DFT results

At the r2SCAN meta-GGA level, Sc2AlN3 (space group P-3m1) (-1.5% (0001) biaxial strain) shows a unit-cell parameter a of 3.045 angstrom, a cell parameter along the c axis of 7.574 angstrom, a calculated density of 4.339 g/cm³, a nearest-neighbor distance averaged over all atoms of 2.146 angstrom, a minimum first-shell coordination distance d_min of N of 2.088 angstrom and a longest N–neighbour distance in the first coordination sphere of 2.205 angstrom.
According to HLE16, MgGa2Se4 (space group I-42m) has a hole effective mass mh* harmonically averaged over directions of 1.058 mₑ.
According to r2SCAN meta-GGA, In4GaAsSb4 (space group Imm2) (at 3 GPa) has a mean atomic volume of 31 Å³/atom.
According to r2SCAN meta-GGA, antiperovskite La3AlN (space group Pm-3m) has a DOS near EF (about ±0.2 eV) of 0.468 states/eV per atom.
At the r2SCAN meta-GGA level, ZrRhPtAu (space group Pmmm) (remark: without LO-TO splitting) shows a maximum zone-center phonon frequency (no LO-TO splitting) of 189 1/cm.
At the DFT (PBEsol) level, Ba3SiSe2S2O (space group Cm) shows a transverse elastic wave velocity in the polycrystal of 1.933 km s⁻¹ and a Debye temperature ΘD from the average sound velocity of 211.3 K.
In experiments on Ar (Fm-3m) at ambient pressure, the band gap is 14.2 eV (exciton series limit in absorption and reflection). According to SG4, hcp Ar (space group P63/mmc) (pressurized to 2 GPa) has a calculated smallest direct gap of 9.027 eV.
According to DFT (PBEsol), KYSe2 (space group R-3m) has a lowest zone-center optical phonon frequency (negative if imaginary) of 101.5 1/cm.
According to WC, HfTiCu (space group I4mm) has a calculated band gap of 0.0 eV.
At the r2SCAN+SOC level, HfZr3Pd8 (space group Immm) shows a mean atomic volume of 17 Å³/atom.
According to PET-OMAD-S (machine-learned potential), Ti2WAl3 (space group P-3m1) has a K0 of 133 GPa.
According to DFT-LDA, ScInAuAl (space group Pmmm) (constrained to the ScInGaAl lattice) (remark: doubtful) has a Fermi velocity averaged over the Fermi surface of 6.588 10⁵ m/s.